1. Y3C2 (Fddd): r²SCAN+rVV10 bulk modulus B_0 83 GPa
2. Gd7Sc8RuO16 (Pm): r2SCAN meta-GGA bulk modulus B_0 108 GPa
3. Ca5VO6 (C2/m): r²SCAN+U bulk modulus B_0 125 GPa
4. TiMoB (Cmcm): r²SCAN+rVV10 bulk modulus B_0 237 GPa
5. cadmium phosphorus triselenide (Cd2P2Se6) (R-3): r²SCAN+rVV10 bulk modulus B_0 28 GPa
6. Ta2Cr2C3 (R-3m): DFT (PBEsol) bulk modulus B_0 283 GPa
7. ReO3-type aluminum trifluoride: r2SCAN meta-GGA bulk modulus B_0 136 GPa; vs experiment: AlF3 (R-3c): bulk modulus = 53.06 GPa (powder, 295 K, diamond-anvil X-ray diffraction)
8. RaCa7Zr12O32 (Cm): r2SCAN meta-GGA bulk modulus B_0 116 GPa
9. GeW17Se36 (P-6m2): r²SCAN+rVV10 bulk modulus B_0 51 GPa
10. Cu3Ag (P4/nmm): r2SCAN meta-GGA bulk modulus B_0 140 GPa
11. Mg3AlMo4N8 (P63/mmc): r2SCAN meta-GGA bulk modulus B_0 272 GPa
12. LaMn6Sn6 (P6/mmm): r2SCAN meta-GGA bulk modulus B_0 58 GPa
13. Ni2TiSn (Fm-3m): DFT (PBEsol) bulk modulus B_0 175 GPa
14. BaMg6Ga2 (P4/mmm): r2SCAN meta-GGA bulk modulus B_0 39 GPa
15. BeCdSn2As4 (I-4): r2SCAN meta-GGA bulk modulus B_0 61 GPa
16. Au2Ga (Cmc21): DFT (PBEsol) bulk modulus B_0 135 GPa